Computed values

formula, space group, case, observed, method, remark, result
Ag₃ZrSe₄, "Pc, no. 7", -, -, vdW-DF3-opt1, -, D(E) averaged from about 0.4 eV below to about 0.4 eV above EF 0.399 states/eV per atom
Ta2Ti2S6TeSe, Cm, -, -, r²SCAN, -, volume 22.1 Å^3/atom
RbKH₂S₂O₆, "P1, no. 1", -3% strain applied along the [001] axis, -, HSE, -, theoretical minimum direct energy gap 6.532 eV; strain energy Es 1.265 meV atom⁻¹; uniaxial stress σ (positive in tension) -0.742 GPa
ZnGaF₅, "Immm, no. 71", +1.5% strain applied along the [100] axis, -, r²SCAN, -, volume 12.6 Å^3/atom
Sb₄Ta₂O₁₁, "P1̄, no. 2", -, -, GGA-PBEsol, -, formation enthalpy -2.03 eV per atom
Ti3Au2In, P4/mmm, -, -, PET-OMat-S (machine-learned potential), -, volume 17.8 Å^3/atom
KBaP, "F4̄3m, no. 216", -, -, GGA-PBEsol, -, Poisson's ratio νH in the Hill approximation 0.298; polycrystalline longitudinal sound velocity 3.668 km s⁻¹; polycrystalline shear wave velocity 1.968 km s⁻¹; Debye temperature derived from elastic moduli 198.5 K
Ba₄NiAgO₈, "Cmmm, no. 65", -, -, r²SCAN, -, volume 15.4 Å^3/atom
BaPt₂Si, "P6₃/mmc, no. 194", -, -, DFT-LDA, doubtful: it includes the strain energy of another functional's geometry, formation enthalpy -0.81 eV per atom
In₂PSb, "P4̄m2, no. 115", P = 3 GPa, -, HSE, -, theoretical VBM–CBM gap 0.00 eV
C6H4BrNO3, P21/c, at 2 GPa, "C6H4BrNO3 (P21/c) at ambient pressure: volume 12.58 Å³/atom (293 K, diffraction)", HSE06+D3, -, volume 10.8 Å^3/atom
V₂CoPd₉, "P4/mmm, no. 123", -, -, GGA-PBEsol, -, magnetic moment 0.34 μ_B/atom
FeCoSi, "P3m1, no. 156", "+2% biaxial strain parallel to (112̄0), zero out-of-plane strain", -, r²SCAN, -, D(E) averaged from about 0.2 eV below to about 0.2 eV above EF 0.271 states/eV per atom; spin polarisation in the vicinity of the Fermi level 74.09 %; largest single-site spin moment (m_max) 2.879 μB
CsCl-type PdIn, -, "(110) biaxial strain, ε = +3.6%", -, GAM, -, R(589 nm) 53.00 %; real part of the complex refractive index at 589 nm 2.001; Im(ñ) at 589 nm 2.833; real part of the complex refractive index at 193 nm 1.105; Im(ñ) at 193 nm 2.000
InAl₂Ga₂N₃As₂, "Cm, no. 8", -, -, GGA-PBEsol, -, formation enthalpy -0.42 eV per atom
LaFe₂BiO₆, "R3̄, no. 148", -, -, GGA-PBEsol, not the ground state, magnetic moment 1.00 μ_B/atom
SnPtO₄, "I4₁md, no. 109", -, -, GGA-PBEsol, -, directionally averaged hole effective mass (harmonic mean) 2.016 m_e
HfAuCuIn, "F4̄3m, no. 216", using the HfPdCuIn cell parameters, -, r²SCAN, -, D(E) averaged from about 0.2 eV below to about 0.2 eV above EF 0.309 states/eV per atom; Voigt–Reuss–Hill shear modulus 42.94 GPa; Hill-averaged Young's modulus 119.3 GPa; second-order elastic constant C11 201.1 GPa; second-order elastic constant C12 167.5 GPa; second-order elastic constant C44 78.91 GPa
MnFePtNi₅, "Amm2, no. 38", using the MnFeCoNi₅ cell parameters, -, HSE, -, theoretical VBM–CBM gap 0.00 eV
Ag₂CdSiTe₄, "I4̄, no. 82", -, -, r²SCAN, -, volume 31.6 Å^3/atom
Ru₈Si, "I4/mmm, no. 139", -2.4% strain applied along the [110] axis, -, r²SCAN, -, cell parameter a 7.960 Å; cell parameter along the c axis 3.801 Å; density 11.55 g/cc; average nearest-neighbor distance 2.607 Å; shortest bond length from Ru to its first coordination sphere 2.591 Å; first-shell Ru bond distance (max.) 2.739 Å
tetragonal indium monotelluride, "I4/mcm, no. 140", +1.6% strain applied along the [001] axis, -, HISS, -, strong-absorption edge at α = 10 × 10⁴ cm⁻¹ 1.986 eV; R(589 nm) 38.60 %; real part of the complex refractive index at 589 nm 4.209; Im(ñ) at 589 nm 0.537; real part of the complex refractive index at 193 nm 1.177; Im(ñ) at 193 nm 2.226
CoZn₈, "P6̄2m, no. 189", -, -, PET-OMat-S (machine-learned potential), without LO-TO splitting, highest optical phonon frequency at Γ 232 cm^-1
GdY2Zn6Al6, Fmmm, -, -, HSE, -, magnetic moment 0.48 μ_B/atom